First-principles data

Mg4NbS4O [Cm] was studied in PBEsol, where its mean density of states in a window of roughly ±0.4 eV centred on E_F equals 0.437 states/eV per atom and its maximum phonon frequency at Γ (simulation cell) equals 390.1 cm⁻¹.
Within r²SCAN, NbRu₂Mn [Fm3̄m] (remark: doubtful: the average over energy may be far from the value at the Fermi level itself, and can even change the other way) is found to have a mean density of states in a window of roughly ±0.4 eV centred on E_F of 0.619 states/eV per atom.
Within PBEsol, LuCo [P2₁/m] is found to have a mean density of states in a window of roughly ±0.4 eV centred on E_F of 1.090 states/eV per atom and a maximum phonon frequency at Γ (simulation cell) of 280.7 cm⁻¹.
In₇N₃As₃Sb [Imm2] (under uniaxial strain of -0.8% in the [001] direction) was studied in rMS-RPBEl, where its mean density of states in a window of roughly ±0.4 eV centred on E_F equals 0.143 states/eV per atom.
La2AsTe [C2/m] was studied in r²SCAN, where its mean density of states in a window of roughly ±0.4 eV centred on E_F equals 0.430 states/eV per atom.
Ta₂NbC₃ [P4/nmm] was studied in BLYP, where its mean density of states in a window of roughly ±0.4 eV centred on E_F equals 0.336 states/eV per atom.
Within SOGGA, Ru₂Ni₄Al₃Ge₃ [I4/mmm] is found to have a mean density of states in a window of roughly ±0.4 eV centred on E_F of 0.429 states/eV per atom.
Ba₁₀CaLa [I4/mmm] was studied in LDA+U, where its mean density of states in a window of roughly ±0.4 eV centred on E_F equals 1.516 states/eV per atom.
Within BEEF-vdW, rhombohedral lanthanum ferrite [R3̄c] is found to have a mean density of states in a window of roughly ±0.4 eV centred on E_F of 0.594 states/eV per atom, a spin polarisation near the Fermi level of -56.17 % and a largest local spin magnetic moment μ_spin of 3.034 μB. In experiments on LaFeO3 (Pnma), the ordered moment is 4.4 μB (for Fe, at 110 K, by neutron diffraction, on a polycrystal).
Mo₆AlGe [Pm3̄] was studied in HSE06, where its mean density of states in a window of roughly ±0.4 eV centred on E_F equals 0.424 states/eV per atom, its G_VRH equals 140.7 GPa, its Young's modulus (Voigt–Reuss–Hill average) equals 356.8 GPa, its maximum phonon frequency at Γ (simulation cell) equals 357.7 cm⁻¹, its ΔH_mix relative to Mo₃Ge (Pm3̄n) and Mo₃Al (Pm3̄n) equals -11.88 meV atom⁻¹ and its isotropic Poisson ratio (VRH) equals 0.268.
Ta₆CN₅ [R32] was studied in LDA, where its mean density of states in a window of roughly ±0.4 eV centred on E_F equals 0.305 states/eV per atom.
TaNb₂N₃ [P6₃mc] was studied in HSE06, where its mean density of states in a window of roughly ±0.4 eV centred on E_F equals 0.214 states/eV per atom.